Calculated properties

Task: estimate the LAK result for cubic Li2ZnSi (space group No. 216).
Answer: volume 13.7 Å³ per atom
In the lab, Li2ZnSi (P-3m1) shows a volume of 16.06 Å³/atom (diffraction).

Task: estimate the isotropic Eliashberg theory in PBEsol result for hexagonal TiN (titanium nitride) (space group No. 194).
Answer: superconducting temperature by isotropic Eliashberg theory 4.1 K
In experiments on TiN (rock-salt (B1), Fm-3m), the superconducting temperature is 5.6 K.